Calculated properties

Al1 Ga1 La2 Ni8 [P-6m2], +2.25% shear strain between [1-100] and [0001]
functional: DFT-PBE
electronic density of states near the Fermi level (within about 0.4 eV): 0.672 states/eV per atom

Cd2 Se3 Te1 Zn2 [Pmm2], +1.2% shear strain between [001] and [010]
functional: Stillinger-Weber (force field)
lowest optical-branch frequency at the BZ center (negative for an imaginary mode): 65.19 1/cm

MgCdZn3Se5 [R3m]
functional: DFT-PBEsol
electron effective mass m*: 0.10 m_e

diamond (carbon), -1% biaxial strain in the (001) plane
functional: DFT-r2SCAN
volume: 5.5 A^3/atom
expt.: unstrained C (Fd-3m): volume 5.67 Å³/atom (323 K, diffraction)

Se8 Ti1 Zr3 [Pmm2]
functional: DFT (LDA)
remark: doubtful: the gap is so narrow that the bands may be inverted
electron effective mass m*: 1.17 m_e

Sn3As4 [I-43d]
functional: PBE+D3(BJ)
remark: doubtful: it includes the strain energy of another functional's geometry
E_f: 0.13 eV atom⁻¹

monoclinic BaBiO3 [C2/m], -0.5% uniaxial strain along [010]
functional: DFT-r2SCAN
strain energy: 0.193 meV/atom
uniaxial tensile stress (negative in compression): -0.737 GPa

A15 V3Si [Pm-3n], +1% biaxial strain in the (111) plane
functional: DFT (LDA)
electronic density of states near the Fermi level (within about 0.2 eV): 1.526 states/eV per atom
strain energy: 2.348 meV/atom
average in-plane stress (tensile positive): 3.149 GPa

Cs4 F5 Rb1 [C2/m]
functional: DFT-r2SCAN
remark: doubtful: it includes the strain energy of another functional's geometry
E_f: -2.85 eV atom⁻¹

SnO [Pmn21], -2% uniaxial strain along [001]
functional: rSCAN
m_h* (harmonic average over directions): 0.866 m_e

Mo1 Re2 Ti1 [Fm-3m]
functional: DFT-r2SCAN
electronic density of states near the Fermi level (within about 0.2 eV): 0.318 states/eV per atom
avg. Fermi velocity v_F: 4.337 10⁵ m/s

1T-titanium diselenide, at 4.5 GPa
functional: PBE+D3(BJ)
volume: 18.9 A^3/atom
expt.: TiSe2 (P-3m1) at ambient pressure: volume 21.80 Å³/atom (diffraction)